At the r2SCAN+D4 level, Ag3 Bi1 S3 (P$\bar{1}$) shows a volume per atom of 22 A^3/atom.

When La2O3 (P-3m1) is measured, the density is 6.51 g/cm³ (hexagonal, X-ray) and the cohesive energy is 7.03 eV per atom (with the zero-point motion left in, extrapolated to 0 K, from enthalpies of formation and atomisation). At the r2SCAN level, hexagonal La2O3 (P-3m1) shows a theoretical density of 6.58 g/cc, a formation energy ΔE$_{cp}$ relative to the most competing phases of -448 meV per atom and an energy of cohesion of 6.96 eV per atom.

At the r2SCAN level, matlockite (PbClF) (P4/nmm) shows an ε$_∞$ (r2SCAN) of 4.28.

At the HSE06 level, V2AsCl (R-3m) shows a theoretical minimum direct energy gap of 2.42 eV.